{"formula": "BaK2S2", "sg": "#164", "case": "-0.5% axial strain in the [11-20] direction", "xc": "B3PW91", "calculated energy gap [eV]": 4.25}
{"formula": "TiSnS4", "sg": "Imma", "xc": "HSE06", "calculated direct gap Eg,dir [eV]": 0.572}
{"formula": "Li4Ag3VO6", "sg": "R3", "xc": "PBE+U", "enthalpy of formation [eV per atom]": -1.52}
{"formula": "AgCuIn2Se2S2", "sg": "P-4", "case": "+1.6% biaxial strain in the (100) plane, other dimensions held", "xc": "PBE", "mean distance to the closest neighbouring atom [Å]": 2.486, "shortest Se nearest-neighbour distance [Å]": 2.508, "longest Se bond length in the first coordination shell [Å]": 2.676}
{"formula": "Hf3WC4", "sg": "#221", "case": "lattice fixed to that of Nb3WC4", "xc": "PBEsol", "N(E) within ~0.2 eV of EF [states/eV per atom]": 0.277}
{"formula": "Zn4SnS6", "sg": "#9", "xc": "HSE06@PBE", "calculated energy gap [eV]": 2.20}
{"formula": "ordered HfSn0.5Ge0.5O4", "sg": "#71", "case": "-2.4% axial strain in the [100] direction", "xc": "PBEsol", "wavenumber of the lowest-lying optical phonon at the Brillouin zone centre (negative if imaginary) [1/cm]": 59.18, "average electronic part of the relative permittivity": 4.551, "polarization-averaged long-wavelength refractive index": 2.133}
{"formula": "cubic SrTiO3", "sg": "Pm-3m", "case": "+0.5% uniaxial strain along [111]", "xc": "LDA", "calculated direct gap Eg,dir [eV]": 2.151, "experiment": "unstrained SrTiO3 (cubic perovskite, Pm-3m): smallest direct gap 3.75 eV (Γ-Γ)"}
{"formula": "L10 PdZn", "sg": "#123", "xc": "PW91", "N(E) within ~0.2 eV of EF [states/eV per atom]": 0.215, "average band velocity magnitude at EF [10⁵ m/s]": 11.24}
{"formula": "HfAg5Sn2", "sg": "#25", "case": "+2% biaxial strain parallel to (100)", "xc": "PBEsol", "V/N [Å3/atom]": 19.1}
{"formula": "WRe3O12", "sg": "Pm", "case": "on the lattice of WMo3O12", "xc": "rVV10", "calculated energy gap [eV]": 0.00}
{"formula": "ordered Ge0.125Si0.875", "sg": "#38", "xc": "r2SCAN", "V/N [Å3/atom]": 20.4}
{"formula": "AlBSb2", "sg": "Pmma", "case": "at 1.5 GPa", "xc": "HSE06", "calculated energy gap [eV]": 0.00}
{"formula": "ScZnAlO4", "sg": "#160", "case": "-2% biaxial strain parallel to (0001)", "xc": "PBEsol", "V/N [Å3/atom]": 10.5}
{"formula": "BiSbTe3", "sg": "#26", "case": "+0.8% biaxial strain parallel to (001)", "xc": "HSE06@PBE", "calculated energy gap [eV]": 0.72}
{"formula": "MgZn3SnO6", "sg": "#160", "case": "+1% axial strain in the [1-100] direction", "xc": "PBE", "remark": "doubtful: the gap is so narrow that the bands may be inverted", "orientationally averaged effective hole mass (harmonic average) [m₀]": 0.458}
{"formula": "Pb2CGe", "sg": "P3m1", "xc": "PBEsol", "N(E) within ~0.2 eV of EF [states/eV per atom]": 0.320, "Voigt–Reuss–Hill shear modulus [GPa]": 20.77, "VRH-averaged elastic modulus E [GPa]": 55.53, "elastic stiffness constant C11 [GPa]": 83.08, "elastic stiffness constant C12 [GPa]": 38.98, "elastic stiffness constant C13 [GPa]": 42.28}
{"formula": "ordered Ge1.5Si1.5N4", "sg": "#6", "case": "+0.75% biaxial strain parallel to (001)", "xc": "LDA", "CBM effective mass [m₀]": 0.43}
{"formula": "TiMoB4", "sg": "#47", "xc": "PBEsol", "enthalpy of formation [eV per atom]": -0.76}
{"formula": "fluorite titanium(IV) oxide", "xc": "PBE", "wavenumber of the lowest-lying optical phonon at the Brillouin zone centre (negative if imaginary) [1/cm]": -93.51}
{"formula": "SrPbTi2O6", "sg": "#38", "xc": "r2SCAN", "CBM effective mass [m₀]": 0.80}
{"formula": "BaSr2Cl6", "sg": "#174", "xc": "BLYP", "CBM effective mass [m₀]": 0.60}
{"formula": "zinc-blende CdTe", "sg": "F-43m", "xc": "r2SCAN", "remark": "without LO-TO splitting", "highest optical phonon frequency at Γ [1/cm]": 137, "experiment": "highest zone-centre phonon 141 cm⁻¹ (Raman scattering)"}
{"formula": "ordered ZnS0.75Se0.25", "sg": "#6", "xc": "PBE", "V/N [Å3/atom]": 20.8}
{"formula": "ordered Ta0.5Nb0.5Ni3", "sg": "#25", "xc": "PBE", "a [Å]": 4.252, "lattice constant b [Å]": 5.113, "c [Å]": 4.552, "ρ_calc [g/cc]": 10.51, "mean distance to the closest neighbouring atom [Å]": 2.535, "shortest Ta nearest-neighbour distance [Å]": 2.560}
{"formula": "ordered PdSi0.5Ge0.5", "sg": "#4", "case": "-2% axial strain in the [010] direction", "xc": "PBE", "a [Å]": 5.000, "lattice constant b [Å]": 4.628, "c [Å]": 5.523, "ρ_calc [g/cc]": 8.209, "mean distance to the closest neighbouring atom [Å]": 2.484, "shortest Pd nearest-neighbour distance [Å]": 2.424}
{"formula": "HgZn2Se3", "sg": "#71", "xc": "LDA", "V/N [Å3/atom]": 19.8}
{"formula": "K2NaAsCl6", "sg": "#225", "case": "P = 1 GPa", "xc": "GW (G0W0@PBE)", "calculated direct gap Eg,dir [eV]": 5.139}
{"formula": "ordered Hg0.5Zn0.5S", "sg": "#8", "case": "+1.6% biaxial strain parallel to (001)", "xc": "r2SCAN", "a [Å]": 13.48, "lattice constant b [Å]": 4.028, "c [Å]": 11.20, "ρ_calc [g/cc]": 5.992, "mean distance to the closest neighbouring atom [Å]": 2.399, "shortest Hg nearest-neighbour distance [Å]": 2.550}
{"formula": "HfTaC2", "sg": "R-3m", "xc": "vdW-DF2", "enthalpy of formation [eV per atom]": -0.87}
{"formula": "diantimony tritelluride (Sb2Te3)", "sg": "#166", "case": "+3% axial strain in the [11-20] direction", "xc": "TASK", "calculated energy gap [eV]": 0.00, "experiment": "unstrained Sb2Te3 (tetradymite, R-3m): band gap 0.3 eV (298 K)"}
{"formula": "α-lithium aluminium oxide", "case": "-0.75% biaxial strain parallel to (0001)", "xc": "rigid-ion Morse (force field)", "V/N [Å3/atom]": 7.9, "experiment": "unstrained LiAlO2 (P41212): volume 10.52 Å³/atom (diffraction)"}